DFT results

| Compound | Space group | Functional | Remark | Result | observed |
|---|---|---|---|---|---|
| trigonal Ni2CoCuSn4 | No. 164 | AM05 | doubtful: it includes the strain energy of another functional's geometry | ΔEf -0.18 eV atom⁻¹ | - |
| Ba5B3O9F | Cm | DFT (LDA) | - | calculated Eg (direct) 3.458 eV | Ba5B3O9F (orthorhombic, Sr5(BO3)3F type, Pnma): optical gap 5.3 eV (single crystal, 300 K, optical absorption) |